Simulation summary

| compound | space group | theory | formation energy [eV/atom] | experiment |
|---|---|---|---|---|
| CdI2-type MnI2 | - | LAK | -0.82 | formation enthalpy -59.3 kcal/mol (298 K) |
| PtS | P42/mmc | RPBE | -0.38 | formation enthalpy -81.6 kJ/mol (cooperite) |
| AlVTe2O8 | P21/c | HSE | -1.83 | - |
| cubanite (CuFe2S3) | - | rev-vdW-DF2 | -0.41 | - |
| Na2B8O13 | P21/c | r2SCAN+D4 | -2.58 | formation enthalpy -5902.8 kJ/mol (298 K) |
| Cr2O3 | R-3c | r2SCAN+D4 | -2.51 | formation enthalpy -1140 kJ/mol (trigonal, 298 K) |
| antifluorite K2Se | Fm-3m | r2SCAN-L | -1.24 | formation enthalpy -372.6 kJ/mol |
| α-Na2B4O7 | P-1 | rev-vdW-DF2 | -2.46 | formation enthalpy -777.7 kcal/mol (298 K, crystalline) |
| alpha-Ag3VO4 | - | optB88-vdW | -1.28 | - |
| zircon-type EuVO4 | - | r2SCAN+rVV10 | -3.03 | - |
| zircon LuVO4 | - | revPBE+D3 | -2.88 | - |
| rock-salt RbH | - | r²SCAN | -0.26 | formation enthalpy -52.3 kJ/mol (single crystal, 298 K) |
| NbSe3 | P21/m | revTPSS | -0.74 | - |
| CsBi4Te6 | C2/m | HSEsol | -0.41 | - |
| γ-Ag2WO4 | - | vdW-DF2 | -1.59 | Ag2WO4 (phase not stated): formation enthalpy -221.2 kcal/mol, or -1.37 eV/atom (298 K) |
| cuprostibite (Cu2Sb) | - | r2SCAN, corrected for spin-orbit coupling | 0.03 | formation enthalpy -12 kJ/mol (thermochemical compilation) |